{"compound": "Al2 As3 B4 Sb3", "space_group": "P3m1, trigonal", "system": "on the lattice of Ga2B4As3Sb3", "method": "PBEsol", "remark": "without LO-TO splitting", "highest Γ-point phonon frequency [cm⁻¹]": 652}
{"compound": "Pb1 Te4 Zn3", "space_group": "P-43m, cubic", "method": "HSE06", "remark": "without LO-TO splitting", "highest Γ-point phonon frequency [cm⁻¹]": 156}
{"compound": "Na2LiRhCl6", "space_group": "R3", "method": "MACE-MPA-0 (machine-learned potential)", "remark": "without LO-TO splitting", "highest Γ-point phonon frequency [cm⁻¹]": 295}
{"compound": "Cd1 Mg6 Se8 Zn1", "space_group": "P4/mmm, tetragonal", "method": "MACE-MPA-0 (machine-learned potential)", "remark": "without LO-TO splitting", "highest Γ-point phonon frequency [cm⁻¹]": 243}
{"compound": "Au3 S1 Se3 V1", "space_group": "R3m, rhombohedral", "method": "HSE06", "remark": "without LO-TO splitting", "highest Γ-point phonon frequency [cm⁻¹]": 387}
{"compound": "La1 Mg4 Y1", "space_group": "F-43m, cubic", "system": "-4.5% biaxial strain in the (110) plane, other dimensions held", "method": "PBEsol", "remark": "without LO-TO splitting", "highest Γ-point phonon frequency [cm⁻¹]": 368}
{"compound": "Ga1 La1 Li2 O4", "space_group": "I-42m, tetragonal", "system": "on the lattice of Li2LaAlO4", "method": "r2SCAN+D3(BJ)-ATM", "remark": "without LO-TO splitting", "highest Γ-point phonon frequency [cm⁻¹]": 648}
{"compound": "h-BN", "space_group": "P63/mmc", "system": "+2.4% biaxial strain in the (0001) plane", "method": "rev-vdW-DF2", "remark": "without LO-TO splitting", "highest Γ-point phonon frequency [cm⁻¹]": 1216, "measured": "unstrained BN (hexagonal layered (h-BN), P63/mmc): highest zone-centre phonon 1365 cm⁻¹ (powder, Raman spectroscopy)"}
{"compound": "Bi2 In2 Sn1", "space_group": "C2/m, monoclinic", "method": "PET-MAD-S 1.6 (machine-learned potential)", "remark": "doubtful: it relaxed to a cell whose proportions differ from the given one's by over 8%; without LO-TO splitting", "highest Γ-point phonon frequency [cm⁻¹]": 140}
{"compound": "Be1 Cu2 Ge1 Te4", "space_group": "I-42m, tetragonal", "method": "r2SCAN", "remark": "without LO-TO splitting", "highest Γ-point phonon frequency [cm⁻¹]": 452}
{"compound": "Cd1 Cl2 H2 Mg1 O2", "space_group": "P3m1, trigonal", "method": "MACE-MPA-0 (machine-learned potential)", "remark": "without LO-TO splitting", "highest Γ-point phonon frequency [cm⁻¹]": 3576}
{"compound": "As1 Na3 Sb2 Sr3", "space_group": "P-62m, hexagonal", "system": "at 3 GPa", "method": "vdW-DF2", "remark": "without LO-TO splitting", "highest Γ-point phonon frequency [cm⁻¹]": 205}
{"compound": "Hg3 La2 Sr1", "space_group": "P4/mmm, tetragonal", "method": "HSE06", "remark": "without LO-TO splitting", "highest Γ-point phonon frequency [cm⁻¹]": 103}
{"compound": "Tl4SbBi3", "space_group": "P-43m", "system": "on the lattice of In4SbBi3", "method": "HSE12s", "remark": "without LO-TO splitting", "highest Γ-point phonon frequency [cm⁻¹]": 148}
{"compound": "Cs3 In2 La1 S6", "space_group": "Cm, monoclinic", "method": "r2SCAN", "remark": "without LO-TO splitting", "highest Γ-point phonon frequency [cm⁻¹]": 273}
{"compound": "Rb2NaAsF6", "space_group": "Fm-3m", "method": "N12", "remark": "without LO-TO splitting", "highest Γ-point phonon frequency [cm⁻¹]": 486}
{"compound": "TaFeRh2", "space_group": "P4/mmm", "method": "HISS", "remark": "doubtful: it relaxed to a cell whose proportions differ from the given one's by over 8%; without LO-TO splitting", "highest Γ-point phonon frequency [cm⁻¹]": 258}
{"compound": "Ag1 In1 Mn1 Zn1", "space_group": "P4mm, tetragonal", "method": "HSE06", "remark": "without LO-TO splitting", "highest Γ-point phonon frequency [cm⁻¹]": 181}
{"compound": "Pb5 S2 Se2 Te1", "space_group": "R3m, rhombohedral", "system": "+2% uniaxial strain along [0001]", "method": "MACE-MPA-0 (machine-learned potential)", "remark": "without LO-TO splitting", "highest Γ-point phonon frequency [cm⁻¹]": 236}
{"compound": "Al1 O4 Ta1", "space_group": "Cmmm, orthorhombic", "method": "LDA", "remark": "without LO-TO splitting", "highest Γ-point phonon frequency [cm⁻¹]": 859}
{"compound": "Mo3 S2 Se3 Te1", "space_group": "P1, triclinic", "system": "on the lattice of Hf3Se3S2Te", "method": "r2SCAN+rVV10", "remark": "without LO-TO splitting", "highest Γ-point phonon frequency [cm⁻¹]": 445}
{"compound": "BaCaAg2As2", "space_group": "P-3m1", "system": "+1% biaxial strain in the (11-20) plane", "method": "r2SCAN", "remark": "without LO-TO splitting", "highest Γ-point phonon frequency [cm⁻¹]": 196}
{"compound": "As4 Be2 Si1 Sn1", "space_group": "I-4, tetragonal", "system": "-0.8% biaxial strain in the (110) plane", "method": "HISS", "remark": "without LO-TO splitting", "highest Γ-point phonon frequency [cm⁻¹]": 579}
{"compound": "B19 MoPt", "system": "-2.4% biaxial strain in the (010) plane", "method": "LDA", "remark": "without LO-TO splitting", "highest Γ-point phonon frequency [cm⁻¹]": 255}